{"formula": "InGa3AsSb3", "sg": "#160", "case": "(0001) biaxial strain, ε = -1.5%", "xc": "r2SCAN", "density of states within about 0.2 eV of the Fermi level [states/eV per atom]": 0.040, "energy relative to the unstrained cell [meV/atom]": 4.792, "mean in-plane stress, positive in tension [GPa]": -1.824}
{"formula": "AuNiIn", "sg": "#216", "case": "fixed AuAgIn cell", "xc": "r2SCAN", "mean distance to the nearest neighbour [Å]": 2.785, "mean distance from the Ni site to its 4 nearest neighbours [Å]": 2.785}
{"formula": "AgIn4AlSe8", "sg": "#111", "xc": "PBEsol", "remark": "doubtful", "hole mass (harmonic mean over directions) [m_e]": 0.942}
{"formula": "Bi8Te9S3", "sg": "#6", "xc": "HSE06+D3(BJ)", "remark": "doubtful", "mean electron effective mass [electron masses]": 0.25}
{"formula": "CuYCl4", "sg": "#82", "xc": "r2SCAN", "theoretical band gap [eV]": 3.18}
{"formula": "LiLuS2", "sg": "#141", "xc": "r2SCAN", "formation energy [eV per atom]": -2.11}
{"formula": "ScGaSe2O6F2", "sg": "#6", "xc": "PBEsol", "lowest optical phonon at the zone centre (negative if imaginary) [cm⁻¹]": 43.82, "mean electronic relative permittivity": 3.605, "long-wavelength refractive index (mean over directions)": 1.899}
{"formula": "Mg2SSe", "sg": "#115", "case": "+2.4% strain applied along the [001] axis", "xc": "PET-MAD-S 1.6 (machine-learned potential)", "energy relative to the unstrained cell [meV/atom]": 1.417, "uniaxial stress, positive in tension [GPa]": 0.794}
{"formula": "cubic GaN", "xc": "PET-OMAD-S (machine-learned potential)", "shear modulus (Hill average) [GPa]": 100.0, "Young's modulus (Hill average) [GPa]": 253.0, "elastic constant C11 [GPa]": 260.4, "elastic constant C12 [GPa]": 138.8, "elastic constant C44 [GPa]": 139.6, "Poisson's ratio (Hill average)": 0.265, "lab value": "C11 285 GPa (4.7 K, picosecond acoustics); GaN (F-43m): Young's modulus 293 GPa (film, Berkovich nanoindentation), C12 149 GPa (film, 515 nm, 295 K, surface Brillouin scattering), C44 157.7 GPa (film, 515 nm, 295 K, surface Brillouin scattering); GaN (P63mc): Poisson's ratio 0.18 (single crystal, 298 K); GaN (hexagonal, P63mc): shear modulus 121 GPa (Voigt average of measured single-crystal stiffnesses)"}
{"formula": "InSn3C3N", "sg": "#6", "xc": "SevenNet-0 (machine-learned potential)", "bulk modulus [GPa]": 144}
{"formula": "Ni4PtAl5", "sg": "#123", "xc": "optB88-vdW", "remark": "doubtful: it includes the strain energy of another functional's geometry", "formation energy [eV per atom]": -0.70}
{"formula": "4H-ZnS", "case": "-0.5% strain applied along the [0001] axis", "xc": "BEEF-vdW", "theoretical band gap [eV]": 2.13, "lab value": "unstrained ZnS (4H, P63mc): band gap 3.85 eV"}
{"formula": "GeSi8C", "sg": "R3m", "xc": "r2SCAN", "remark": "without LO-TO splitting", "highest zone-center phonon frequency [cm⁻¹]": 737}
{"formula": "Pb2SeTe", "sg": "#166", "case": "(0001) biaxial strain, ε = +3%", "xc": "GFN1-xTB (tight binding)", "energy relative to the unstrained cell [meV/atom]": 12.47, "mean in-plane stress, positive in tension [GPa]": 2.401}
{"formula": "BaCaNi", "sg": "P21/m", "xc": "r2SCAN+rVV10", "volume [Å³ per atom]": 34.4}
{"formula": "B3PAsSb", "sg": "#156", "case": "-0.8% strain applied along the [0001] axis", "xc": "HSE06", "theoretical band gap [eV]": 1.13}
{"formula": "Cs2MgC2O6", "sg": "#166", "xc": "HSE06", "density [g/cm³]": 3.670, "mean distance to the nearest neighbour [Å]": 1.665, "lattice constant a [Å]": 5.226, "lattice constant c [Å]": 23.54, "mean distance from the Cs site to its 16 nearest neighbours [Å]": 3.448}
{"formula": "Rb2LaScS4", "sg": "#10", "xc": "mBEEF", "remark": "doubtful", "mean electron effective mass [electron masses]": 0.90}
{"formula": "Ti3V3C2N4", "sg": "#156", "xc": "r2SCAN+SOC", "density of states within about 0.4 eV of the Fermi level [states/eV per atom]": 0.465}
{"formula": "Zn8SnGe3O16", "sg": "Cm", "xc": "r2SCAN+D3(BJ)", "energy of mixing from Zn2GeO4 and Zn2SnO4 in the Imma structure [meV/atom]": 1.521}
{"formula": "CaCo2O6", "sg": "#162", "case": "+0.75% strain applied along the [11-20] axis", "xc": "r2SCAN", "lattice constant c [Å]": 5.018, "density [g/cm³]": 4.181, "mean transverse strain [%]": -0.283}
{"formula": "SnZr2S2Se4", "sg": "C2", "xc": "r2SCAN+rVV10", "theoretical smallest direct gap [eV]": 0.667}
{"formula": "Hf2Ti2O", "sg": "#123", "case": "+2% strain applied along the [110] axis", "xc": "PET-OMAD-S (machine-learned potential)", "remark": "without LO-TO splitting", "highest zone-center phonon frequency [cm⁻¹]": 477}
{"formula": "Cd2HgSe2Te", "sg": "#8", "xc": "HSE06", "theoretical band gap [eV]": 0.41}